* L12 YPd3 (space group Pm-3m): r2SCAN mean atomic volume 17.2 Å³/atom [experimental value: volume = 16.83 Å³/atom (diffraction)]
* InTi6Se (space group Pm-3, no. 200): r2SCAN mean atomic volume 17.1 Å³/atom
* LaPd2Si (space group Pnma): r2SCAN mean atomic volume 19.2 Å³/atom
* AlCsSe2 (space group C2/c, no. 15): r2SCAN mean atomic volume 34.8 Å³/atom